Computed values

| compound | space group | case | measured | functional | remark | result |
|---|---|---|---|---|---|---|
| AlCdSbO | Cm | - | - | r²SCAN | - | density of states N(E) averaged over approximately E$_F$ ± 0.4 eV 0.146 states/eV per atom; maximum zone-centre vibrational frequency of the computational cell 710.9 cm^-1 |
| ZnCa$_2$Te$_2$S | Immm | - | - | HSE06 | - | computed E$_g$ 1.38 eV |
| BiAuLiCs | Ama2 | - | - | PET-OMAD-S (machine-learned potential) | - | ΔE$_f$ -0.38 eV per atom |
| Bi$_2$O$_2$S | Pnnm | +0.5% uniaxial strain along [001] | - | HSE06 | - | volume 17.9 Å3/atom |
| PtNiCl$_6$ | R$\bar{3}$ | - | - | GGA-PBEsol | - | frequency of the lowest Γ-point optical mode (negative values denote imaginary frequencies) 101.3 cm^-1 |
| VGdO$_4$ | P4/nbm | -3% uniaxial strain along [110], other dimensions held | - | HSE06 | - | computed E$_g$ 3.74 eV |
| Sr2GeO4 | Ama2 | -1% biaxial strain in the (010) plane | - | r²SCAN | without LO-TO splitting | top zone-centre optical mode 757 cm^-1 |
| Al$_2$CuNi | I$\bar{4}$m2 | - | - | MACE-MPA-0 (machine-learned potential) | - | second-order elastic constant C$_{11}$ 158.7 GPa; second-order elastic constant C$_{12}$ 165.4 GPa; second-order elastic constant C$_{13}$ 90.09 GPa; second-order elastic constant C$_{33}$ 230.5 GPa; second-order elastic constant C$_{44}$ 65.66 GPa |
| gamma-PbCsI$_3$ | Pnma | -0.8% uniaxial strain along [100] | unstrained PbCsI3 (Pnma): volume 44.39 Å³/atom (293 K, diffraction) | GGA-PBEsol | - | volume 43.6 Å3/atom |
| RbK2YI6 | R-3 | - | - | GGA-PBEsol | - | transverse elastic wave velocity in the polycrystal 1.003 km s⁻¹; Debye temperature (elastic) 92.33 K |
| AuNaICl | R3m | - | - | r²SCAN | - | ΔE$_f$ -0.98 eV per atom |
| MoP$_2$ | Cmc2$_1$ | - | - | LDA | - | density of states N(E) averaged over approximately E$_F$ ± 0.2 eV 0.175 states/eV per atom |
| chalcopyrite CdSnAs2 | I-42d | +0.8% biaxial strain in the (110) plane | unstrained CdSnAs2 (chalcopyrite, I-42d): a = 6.089, c = 11.925 Å (298 K), density 5.72 g/cm³ | GGA-PBEsol | - | lattice parameter a 6.109 Å; c-axis lattice parameter 12.10 Å; theoretical density 5.604 g/cm^3; mean nearest-neighbor separation 2.631 Å; shortest center-to-vertex distance in the As coordination polyhedron 2.629 Å; maximum distance from As to its first-shell neighbors 2.645 Å |
| ZrSi$_2$C$_3$ | Imm2 | -3.6% biaxial strain in the (100) plane | - | r2SCAN-L | - | computed E$_g$ 0.26 eV |
| Ag$_4$Pd$_2$Y | I4/mmm | - | - | GGA-PBEsol | - | second-order elastic constant C$_{33}$ 210.3 GPa; second-order elastic constant C$_{44}$ 29.95 GPa; polycrystalline Poisson's ratio ν (Hill average) 0.370; longitudinal sound speed in the polycrystalline material 4.191 km s⁻¹; transverse elastic wave velocity in the polycrystal 1.902 km s⁻¹; Debye temperature (elastic) 244.7 K |
| Rh$_2$TaB$_4$ | Immm | - | - | r²SCAN | - | frequency of the lowest Γ-point optical mode (negative values denote imaginary frequencies) 110.4 cm^-1 |
| MgSc3Co2 | P4/mmm | - | - | HSE06 | - | bulk elastic modulus 68 GPa |
| Ti3NbCN3 | R3m | - | - | HSEsol | - | density of states N(E) averaged over approximately E$_F$ ± 0.2 eV 0.283 states/eV per atom |
| InSb-IV | Cmcm | - | - | HSE06 | - | density of states N(E) averaged over approximately E$_F$ ± 0.4 eV 0.301 states/eV per atom |
| K4InI3Br2 | C2/m | - | - | GGA-PBEsol | - | frequency of the lowest Γ-point optical mode (negative values denote imaginary frequencies) 21.07 cm^-1; mean high-frequency relative permittivity 3.553; long-wavelength refractive index n$_∞$ averaged over polarisation directions 1.885 |
| PtHfS$_4$ | P$\bar{3}$m1 | +2% biaxial strain in the (0001) plane, other dimensions held | - | optB88-vdW | - | strain energy 10.32 meV per atom; ⟨σ$_∥$⟩ (tension positive) 3.809 GPa |
| GaAl2P3 | I-4m2 | +2.4% uniaxial strain along [001] | - | SOGGA11-X | doubtful: the pseudopotential, basis or grid may have caused an error | computed E$_g$ 4.02 eV |
| ZnMgNa$_2$As$_2$ | P$\bar{4}$m2 | - | - | HSE06 | - | lattice parameter a 4.526 Å; c-axis lattice parameter 6.400 Å; theoretical density 3.616 g/cm^3; mean nearest-neighbor separation 2.765 Å; mean As–neighbor distance (8 nearest neighbors) 2.772 Å |
| Mo$_3$NbTaW | Cmm2 | - | - | rev-vdW-DF2 | - | density of states N(E) averaged over approximately E$_F$ ± 0.2 eV 0.536 states/eV per atom |
| MnLiCsTe$_2$ | I$\bar{4}$m2 | - | - | HSEsol | not the ground state | bulk elastic modulus 21 GPa |
| V$_3$S$_3$SeTe$_2$ | Cm | - | - | rVV10 | - | net magnetization 0.28 μB per atom |
| Ge$_2$S$_3$ | R$\bar{3}$ | -2% uniaxial strain along [0001] | - | r2SCAN+rVV10 | - | frequency of the lowest Γ-point optical mode (negative values denote imaginary frequencies) 90.60 cm^-1 |
| Zr2TiHfO8 | Imm2 | - | - | PBEsol0 | - | computed lowest direct bandgap 5.084 eV |
| Zn$_3$HgSe$_2$Te$_2$ | P3m1 | +3% uniaxial strain along [11-20], other dimensions held | - | TPSSh | - | computed E$_g$ 0.39 eV |
| ZnAgAsO$_4$ | I$\bar{4}$ | - | - | MACE-MPA-0 (machine-learned potential) | without LO-TO splitting | top zone-centre optical mode 782 cm^-1 |
| MgP | P$\bar{6}$m2 | - | - | optB86b-vdW | - | density of states N(E) averaged over approximately E$_F$ ± 0.2 eV 0.265 states/eV per atom |
| Ba3BeN2O | P4/mmm | - | - | GGA-PBEsol | - | volume 20.2 Å3/atom |